Simulation summary

Ni1 Ti2 in No. 227, under 3 GPa pressure / PET-MAD-S 1.6 (machine-learned potential) / volume: 14.5 Å³/atom [experiment: Ni1 Ti2 (Fd-3m) at ambient pressure: volume 14.94 Å³/atom (diffraction)]
ZrCoNiSi2 in I-4m2 / SevenNet-0 (machine-learned potential) / volume: 13.7 Å³/atom
SrSc2B2O7 in R32 / MACE-MPA-0 (machine-learned potential) / volume: 17.0 Å³/atom
Ga1 Na1 S1 Se1 in No. 160 / optB88-vdW / volume: 25.3 Å³/atom
Al3 Cu1 in No. 221 / DFT (PBE) / volume: 15.2 Å³/atom
C1 Hf2 N3 Zr2 in No. 187 / PET-OMat-S (machine-learned potential) / volume: 12.7 Å³/atom
NbW in Pm-3m / DFT (PBE) / volume: 17.0 Å³/atom
B2 HfRu in No. 221 / DFT (PBEsol) / volume: 16.4 Å³/atom [experiment: volume 16.77 Å³/atom (diffraction)]
Al1 As1 B1 N1 in No. 187 / PET-OMat-S+D3(BJ) (machine-learned potential) / volume: 14.9 Å³/atom
inverse spinel Mg2TiO4 in Imma / MACE-MPA-0 (machine-learned potential) / volume: 11.0 Å³/atom
Pt1 S4 Sn1 in No. 10, biaxial ε∥ = -0.5%, (100) plane / PBE+D3(BJ) / volume: 20.0 Å³/atom
Li2BaI4 in P-42m / DFT (PBE) / volume: 47.0 Å³/atom
Ge3 S1 Se2 in No. 71 / DFT (PBE) / volume: 21.8 Å³/atom
In3 Ru1 in No. 136, uniaxial strain ∥ [001]: +3% / DFT (r2SCAN) / volume: 22.9 Å³/atom
B3 N1 P2 in No. 156, uniaxial strain ∥ [11-20]: +1.5% / PET-OMAD-S (machine-learned potential) / volume: 9.8 Å³/atom
Cd1 La2 Mo1 O6 in No. 148, biaxial ε∥ = -2%, (0001) plane / DFT (PBEsol) / volume: 13.4 Å³/atom